Computed values

We ran GGA-PBEsol on CaO2 [Cmcm] and found that its volume is 13.9 Å³/atom. When chalcopyrite zinc silicon nitride (+3% (110) biaxial strain) is calculated with mBEEF, the volume is 10.7 Å³/atom. In experiments on unstrained Ag (Fm-3m), the volume is 17.05 Å³/atom (293 K, diffraction). When Ag (silver) [Fm-3m, #225] (uniaxial [110] strain of +1%) is calculated with MEAM (force field), the volume is 16.9 Å³/atom. When MgZr3N [Pmmm, #47] (at 12 GPa) is calculated with r²SCAN, the volume is 17.3 Å³/atom. We ran GGA-PBEsol on HfNb2Si2C5 [P3m1] and found that its volume is 12.8 Å³/atom. We ran optB88-vdW on CaClBr [P21/m] and found that its volume is 28.1 Å³/atom. We ran GGA-PBEsol on WCo [Pmma] (+0.75% biaxial strain in the (001) plane) and found that its volume is 12.8 Å³/atom. We ran AM05 on NiIn2 [P4/mmm, #123] and found that its volume is 19.2 Å³/atom. Measurements on unstrained BeO (P42/mnm) find a volume of 6.97 Å³/atom (diffraction). When BeO [P42/mnm] (+2% uniaxial strain along [110]) is calculated with HSE, the volume is 7.2 Å³/atom. We ran GGA-PBEsol on Ba2GaAl7 [P-4m2, #115] and found that its volume is 22.8 Å³/atom. We ran SevenNet-l3i5 (machine-learned potential) on Zn2CdHgS3Se [Pm, #6] and found that its volume is 24.1 Å³/atom. We ran DFT-LDA on Zn3Hg3Se5Te [P3m1] and found that its volume is 25.8 Å³/atom. We ran SevenNet-0 (machine-learned potential) on YAuInGa4 [P4/mmm] and found that its volume is 20.7 Å³/atom. We ran r²SCAN on SnHg4Se2Te3 [R3m, #160] and found that its volume is 27.0 Å³/atom. When Sc4Zr2Al2ON [I4/mmm] is calculated with r²SCAN, the volume is 17.0 Å³/atom. We ran rVV10 on In5AlSb5As [P3m1, #156] and found that its volume is 34.8 Å³/atom. When Sc3GaSe4Te2 [C2] is calculated with r²SCAN, the volume is 26.8 Å³/atom. We ran HISS on W7Ag [C2/m, #12] and found that its volume is 15.9 Å³/atom. When Zr3In (Pm-3m) is measured, the volume is 22.18 Å³/atom (diffraction). When Zr3In [Pm-3n] is calculated with DFT-LDA, the volume is 20.9 Å³/atom. When Mg4IrRhGe2 [P-6m2, #187] is calculated with HSE, the volume is 17.2 Å³/atom. When CdHg4Zn3Se8 [R3m] is calculated with HSE, the volume is 27.0 Å³/atom. When VFeRhPt [Pmmm, #47] (uniaxial [001] strain of +1%) is calculated with PET-OMat-S (machine-learned potential), the volume is 13.6 Å³/atom. We ran DFT-LDA on K2Na2SiO4 [C2/m, #12] and found that its volume is 13.0 Å³/atom. When Li2CdSiSeS2Te [P1, #1] is calculated with GGA-PBEsol, the volume is 23.0 Å³/atom. We ran CHGNet 0.3.0 (machine-learned potential) on WPt3 [Pm-3m, #221] and found that its volume is 15.6 Å³/atom. When BeHg2ZnS4 [P3m1, #156] is calculated with PET-OMAD-S (machine-learned potential), the volume is 20.7 Å³/atom. When Hf2Nb2CN [Cmmm, #65] is calculated with GGA-PBEsol, the volume is 14.5 Å³/atom. We ran DFT-LDA on Ba2CoAuN [P4/mmm, #123] and found that its volume is 21.5 Å³/atom. We ran GGA-PBEsol on LaTiN2 [P4/mmm, #123] and found that its volume is 14.1 Å³/atom. When AlB2P2As [Imm2, #44] (at 5 GPa) is calculated with N12, the volume is 14.0 Å³/atom. When CaIrPtSi2 [I-4m2, #119] is calculated with DFT-LDA, the volume is 16.2 Å³/atom. When Fr2TlGaCl6 [Fm-3m, #225] is calculated with r²SCAN, the volume is 32.1 Å³/atom.